Q: What does PBEsol give for iron platinum (FePt) (R-3m)?
A: The enthalpy of formation is -0.11 eV atom⁻¹.
When FePt (P4/mmm) is measured, the formation enthalpy is -45.9 kJ/mol (give or take 0.02).

Task: estimate the RPBE result for Y2Lu2O3S3 (Pm) (remark: doubtful: it includes the strain energy of another functional's geometry).
Answer: enthalpy of formation -2.69 eV atom⁻¹

Task: estimate the PBE result for Ti3Co (Pm-3m).
Answer: enthalpy of formation 0.01 eV atom⁻¹

Task: estimate the r²SCAN result for a two-dimensional crystal of MoReSe4 (Cm) (1 layer thick) (remark: doubtful: it includes the strain energy of another functional's geometry).
Answer: enthalpy of formation -0.43 eV atom⁻¹

Q: What does PBEsol give for BaGe5 (Imma)?
A: The enthalpy of formation is -0.26 eV atom⁻¹.

Q: What does LDA give for ordered Al0.75Ga0.25P0.5As0.5 (Fmm2)?
A: The enthalpy of formation is -0.51 eV atom⁻¹.

Q: What does LDA give for Ag2NiSn (P4/nmm) (remark: doubtful: it includes the strain energy of another functional's geometry)?
A: The enthalpy of formation is -0.03 eV atom⁻¹.

Q: What does SevenNet-l3i5 (machine-learned potential) give for Ca4CTeI2 (C2/m)?
A: The enthalpy of formation is -1.09 eV atom⁻¹.

Q: What does r²SCAN give for ordered In0.5Ga0.5Sb (Cm) (remark: doubtful: it includes the strain energy of another functional's geometry)?
A: The enthalpy of formation is -0.20 eV atom⁻¹.

Q: What does SevenNet-0 (machine-learned potential) give for ordered Sn0.25Si0.25Ge0.5O2 (P-1)?
A: The enthalpy of formation is -1.85 eV atom⁻¹.

Task: estimate the PET-OMat-S (machine-learned potential) result for Pd3Li (Pm-3m).
Answer: enthalpy of formation -0.28 eV atom⁻¹

Q: What does PBE give for Ta5NbCN2 (P1)?
A: The enthalpy of formation is -0.84 eV atom⁻¹.

Q: What does PBE give for Li2CrO3 (C2/c)?
A: The enthalpy of formation is -2.09 eV atom⁻¹.

Task: estimate the PBE result for TiW4 (C2/m).
Answer: enthalpy of formation -0.06 eV atom⁻¹

Task: estimate the LDA result for a sheet of TlGaSeTe (P-3m1) (1 layer) (remark: doubtful: it includes the strain energy of another functional's geometry).
Answer: enthalpy of formation -0.15 eV atom⁻¹

Q: What does PBE give for CoNiAl2 (P4/mmm) (remark: doubtful: it includes the strain energy of another functional's geometry)?
A: The enthalpy of formation is -0.60 eV atom⁻¹.

Q: What does LDA give for pseudobrookite-type magnesium dititanate?
A: The enthalpy of formation is -3.37 eV atom⁻¹.
Experimentally, MgTi2O5 (Cmcm) has a formation enthalpy of -2509 kJ/mol (298 K, NIST-JANAF thermochemical tables).

Q: What does PW91 give for Na2LiN3C3O3 (Cm) (remark: doubtful: it includes the strain energy of another functional's geometry)?
A: The enthalpy of formation is -1.01 eV atom⁻¹.

Task: estimate the PET-MAD-S 1.6 (machine-learned potential) result for CaMg2Bi2 (P-3m1).
Answer: enthalpy of formation -0.71 eV atom⁻¹

Task: estimate the PBEsol result for rhombohedral lanthanum gallium oxide (R-3c) (remark: doubtful: it includes the strain energy of another functional's geometry).
Answer: enthalpy of formation -2.84 eV atom⁻¹

Task: estimate the PBE+D3 result for GaAl (R-3m) (remark: doubtful: it includes the strain energy of another functional's geometry).
Answer: enthalpy of formation 0.03 eV atom⁻¹

Task: estimate the PBE result for ScInS3 (Cm).
Answer: enthalpy of formation -1.18 eV atom⁻¹

Task: estimate the PET-OMat-S (machine-learned potential) result for Mn2Fe2Co10NiPd (I4/mmm).
Answer: enthalpy of formation 0.04 eV atom⁻¹

Task: estimate the LDA result for Al5GaN4AsP (P3).
Answer: enthalpy of formation -0.89 eV atom⁻¹

Task: estimate the LAK result for Li9Bi2Sb (Immm) (remark: doubtful: it includes the strain energy of another functional's geometry).
Answer: enthalpy of formation -0.54 eV atom⁻¹

Task: estimate the PET-OMAD-S+D3(BJ) (machine-learned potential) result for ordered BiSbS1.5Te1.5 (Cm).
Answer: enthalpy of formation -0.28 eV atom⁻¹

Q: What does PBE+D3 give for Ag3Cd3Sn2 (Pmm2) (remark: doubtful: it includes the strain energy of another functional's geometry)?
A: The enthalpy of formation is 0.00 eV atom⁻¹.

Q: What does PBEsol give for CoRu2Si6 (Immm)?
A: The enthalpy of formation is -0.47 eV atom⁻¹.

Q: What does PET-OMat-S (machine-learned potential) give for Hf2ZrAl (Pmm2)?
A: The enthalpy of formation is -0.14 eV atom⁻¹.

Task: estimate the PET-OMat-S+D3(BJ) (machine-learned potential) result for Ge3N4 (I-43d).
Answer: enthalpy of formation -0.17 eV atom⁻¹
Experimentally, Ge3N4 (phase not stated) has a formation enthalpy of -15.1 kcal/mol (298 K).

Task: estimate the PBEsol result for TiWCN (P3m1) (remark: doubtful: it includes the strain energy of another functional's geometry).
Answer: enthalpy of formation -0.78 eV atom⁻¹

Task: estimate the PW91 result for ordered PbZr0.5Ti0.5O3 (Pmm2).
Answer: enthalpy of formation -2.48 eV atom⁻¹